Simulation summary

Q: What does PBEsol give for Ni2CuAl (Pmmm)?
A: The bulk modulus B0 is 186 GPa.

Q: What does B3LYP give for ScInAl2N4 (R-3m) (-1.2% biaxial strain in the (0001) plane)?
A: The calculated electronic band gap is 3.1 eV.

Q: What does MACE-MPA-0 (machine-learned potential) give for SrAgZn2In (Imm2, no. 44)?
A: The shear modulus (VRH average) is 16.47 GPa, the polycrystalline Young's modulus (Hill) is 43.68 GPa, the Poisson's ratio from the Hill-averaged bulk and shear moduli is 0.326, the polycrystalline longitudinal elastic wave velocity vl is 3.199 km s⁻¹, the transverse wave speed cT in a polycrystalline solid is 1.626 km s⁻¹ and the θD^el is 189.4 K.

Q: What does r²SCAN give for BaVPO6 (P312, no. 149)?
A: The conduction-band effective mass is 1.57 m0.

Task: estimate the PET-OMAD-S (machine-learned potential) result for In2Al5P3As4 (R3m, no. 160).
Answer: enthalpy of formation -0.4 eV atom⁻¹

Task: estimate the OFR2 result for BaRuAs (P4/nmm) (+2% biaxial strain in the (001) plane).
Answer: volume per atom 29 Å^3/atom

Task: estimate the r²SCAN result for La2AsTe (R-3m, no. 166) (+0.5% (11-20) biaxial strain).
Answer: frequency of the lowest Γ-point optical mode (negative values denote imaginary frequencies) 95.29 cm^-1

Task: estimate the PBEsol result for MgSc2HfN4 (P2/m, no. 10).
Answer: frequency of the lowest Γ-point optical mode (negative values denote imaginary frequencies) 132.4 cm^-1

Task: estimate the HSE06 result for La2NiGaC (P4/mmm).
Answer: calculated electronic band gap 0.0 eV

Q: What does optB88-vdW give for Pd2AuSbSn (P3m1, no. 156)?
A: The enthalpy of formation is -0.3 eV atom⁻¹.

Q: What does rVV10 give for ZrSe3 (P21/m, no. 11) (-1% [010] uniaxial strain)?
A: The volume per atom is 25 Å^3/atom.
As measured, unstrained ZrSe3 (P21/m) has a volume of 23.74 Å³/atom (diffraction).

Task: estimate the SevenNet-0 (machine-learned potential) result for GeSi6C (R3m) (remark: without LO-TO splitting).
Answer: highest Γ-point phonon frequency 610 cm^-1

Q: What does SCAN give for Li2CdGeSe2Te2 (Fmm2, no. 42) (+2% (010) biaxial strain)?
A: The calculated electronic band gap is 0.8 eV.

Q: What does r2SCAN+SOC give for Ti5WC3 (P3m1, no. 156)?
A: The calculated electronic band gap is 0.0 eV.

Task: estimate the GW (G0W0 from HSE06) result for AgGaSTe (I212121).
Answer: calculated direct gap Eg,dir 1.795 eV

Task: estimate the PBEsol result for RbK2TlCl4 (P2/m).
Answer: θD^el 172.8 K

Q: What does r²SCAN give for SiGe (P-4m2, no. 115) (uniaxial strain ∥ [100]: +3%, transverse dimensions constant)?
A: The energy relative to the unstrained structure is 9.814 meV atom⁻¹ and the axial stress under uniaxial loading (tensile positive) is 4.929 GPa.

Q: What does r²SCAN give for ZnSnBi2 (I-42d) (remark: without LO-TO splitting)?
A: The highest Γ-point phonon frequency is 170 cm^-1.

Q: What does PBEsol give for CdZnGe2Bi4 (I-4, no. 82) (-3% (001) biaxial strain) (remark: without LO-TO splitting)?
A: The highest Γ-point phonon frequency is 190 cm^-1.

Q: What does HSE06 give for Al6As5Sb (P3m1, no. 156) (keeping the Ga6As5Sb lattice)?
A: The calculated direct gap Eg,dir is 1.370 eV.

Task: estimate the HSE06 result for InAl4N2As3 (R3m, no. 160) (keeping the InGa4N2As3 lattice).
Answer: average DOS within approximately ±0.2 eV of the Fermi level 0.054 states/eV per atom

Q: What does PBEsol give for Fr2KInH2F4 (I4/mmm, no. 139) (remark: without LO-TO splitting)?
A: The highest Γ-point phonon frequency is 1668 cm^-1.

Task: estimate the PBEsol result for TlCdSbCl6 (P312, no. 149).
Answer: volume per atom 31 Å^3/atom

Q: What does rVV10 give for Zn2Al2S2Se3 (P-3m1, no. 164)?
A: The volume per atom is 22 Å^3/atom.